PET-OMAD-S+D3(BJ) (machine-learned potential) gives cubic perovskite caesium calcium fluoride (Pm-3m, #221) a cell volume per atom of 17.6 Å³/atom.

EAM (force field) gives Fe (elemental iron) (I4/mmm, #139) (remark: doubtful) a cell volume per atom of 12.2 Å³/atom. When Fe (Im-3m) is measured, the volume is 11.64 Å³/atom (10 K, diffraction).

PBE gives Sn2Si3 (R-3m) a cell volume per atom of 26.5 Å³/atom.

PBE predicts that Al3O4 (Imma) has a cell volume per atom of 9.8 Å³/atom.

PBEsol gives TaVMoO₈ (Cm, #8) (uniaxial strain ∥ [001]: -2%) a cell volume per atom of 13.1 Å³/atom.

PBE+U gives Sr₂Ni₇F₁₈ (P-1, #2) a cell volume per atom of 12.2 Å³/atom.

PET-MAD-S 1.6 (machine-learned potential) predicts that Chevrel-phase LiMo₆Se₈ (-3% equibiaxial strain in (0001)) has a cell volume per atom of 20.1 Å³/atom.

PBE+D3(BJ) gives GaB₃N₂Sb₂ (Cm, #8) a cell volume per atom of 14.9 Å³/atom.

rev-vdW-DF2 gives ordered GeTe₀.₅Se₀.₅ (P4/mmm, #123) a cell volume per atom of 24.7 Å³/atom.

rSCAN gives ordered Cd₀.₈Hg₀.₂Se (I-4m2, #119) a cell volume per atom of 29.0 Å³/atom.

PET-OMat-S (machine-learned potential) predicts that LaInS₃ (P3m1, #156) has a cell volume per atom of 28.4 Å³/atom.

MACE-MPA-0 (machine-learned potential) gives ilmenite-type lithium metaniobate (R-3, #148) a cell volume per atom of 11.7 Å³/atom. As measured, it has a volume of 11.26 Å³/atom (diffraction).

PBE gives Ca3PbF8 (Cmmm) (+3% biaxial strain in the (001) plane) a cell volume per atom of 15.4 Å³/atom.

PBE gives rock salt scandium monosulphide (Fm-3m, #225) (+1.5% equibiaxial strain in (111)) a cell volume per atom of 18.0 Å³/atom. Measurements on unstrained ScS (Fm-3m) find a volume of 17.23 Å³/atom (diffraction).

MACE-MPA-0+D3(BJ) (machine-learned potential) gives YGaN₂ (I4₁/amd, #141) a cell volume per atom of 12.3 Å³/atom.

PBE+D3(BJ) gives ordered In₂S₁.₅Se₁.₅ (P2/m, #10) a cell volume per atom of 24.1 Å³/atom.

PET-OMat-S (machine-learned potential) predicts that Sb3InO4Se2 (Amm2) has a cell volume per atom of 17.3 Å³/atom.

MACE-MPA-0 (machine-learned potential) predicts that Na₂BiSbO₆ (R3, #146) has a cell volume per atom of 12.9 Å³/atom.

PET-OMat-S+D3(BJ) (machine-learned potential) gives GaBNP (P-6m2, #187) (+0.5% equibiaxial strain in (0001)) a cell volume per atom of 15.9 Å³/atom.

SevenNet-l3i5 (machine-learned potential) gives Sr₃Nb₂HfO₉ (P-3m1, #164) a cell volume per atom of 13.9 Å³/atom.

PBE+D3(BJ) predicts that ZrVS₂Te₂ (P3m1, #156) has a cell volume per atom of 22.2 Å³/atom.

r2SCAN predicts that monoclinic ZrO2 (P21/c) has a cell volume per atom of 11.8 Å³/atom. Experiment gives it a volume of 11.88 Å³/atom (diffraction).

PBEsol predicts that Mn₂PCl (Cm, #8) (+1.2% equibiaxial strain in (001)) has a cell volume per atom of 14.7 Å³/atom.

MACE-MPA-0+D3(BJ) (machine-learned potential) predicts that ordered Hf₀.₆Zr₀.₄S₂ (P-3m1, #164) has a cell volume per atom of 21.8 Å³/atom.